trigonal Cd₃Zn₃SeTe₅ (No. 156), pressurized to 1.5 GPa by hybrid DFT (HSE06) => relative volume change -3.168 %
rhombohedral Pt₆SnPb₅ (No. 155), -1.5% isotropic strain within the (0001) plane by PET-MAD-S 1.6 (machine-learned potential) => strain energy 5.232 meV atom⁻¹, ⟨σ_∥⟩ (tension positive) -2.513 GPa
tetragonal GaGe₂Sb (No. 122) by DFT (r2SCAN) => lattice parameter along the a axis 5.917 angstrom, cell length c 11.89 angstrom, density 5.371 g/cm³, avg. NN distance r_NN 2.520 angstrom, shortest Sb nearest-neighbour distance 2.671 angstrom, longest Sb–neighbour distance in the first coordination sphere 2.671 angstrom
CaMg2N2 (P-3m1), -1.5% uniaxial strain along [0001] by hybrid DFT (HSE06) => calculated energy band gap 3.33 eV [expt.: unstrained CaMg2N2 (trigonal P-3m1): band gap = 3.2 eV (powder, 300 K, diffuse reflectance)]
orthorhombic F (No. 69), pressurized to 1 GPa by r²SCAN+D3(BJ) (remark: doubtful: two programs disagree under rVV10) => volume 13.1 Å3/atom
orthorhombic Ca₂Mg₂AsTe₂Cl (No. 44) by DFT (PBEsol) => calculated min. direct gap 1.391 eV
rhombohedral Sr₃CuAg₂As₃ (No. 155) by PET-OMat-S (machine-learned potential) => min. optical phonon freq. at Γ (imag. as negative) 58.21 cm-1
cubic MgPo (No. 216) by PET-MAD-S 1.6+D3(BJ) (machine-learned potential) => volume 35.9 Å3/atom